Computed values

rock-salt lithium bromide [Fm-3m, #225], using the r²SCAN-relaxed structure by AFQMC (remark: in a supercell of 8 atoms, carried to the infinite crystal by the RPA) → cell volume per atom 20 Å³/atom [measured: volume = 20.81 Å³/atom (diffraction)]
tetragonal HoAu2 [I4/mmm, #139] by r²SCAN → cell volume per atom 20 Å³/atom [measured: volume = 20.15 Å³/atom (diffraction)]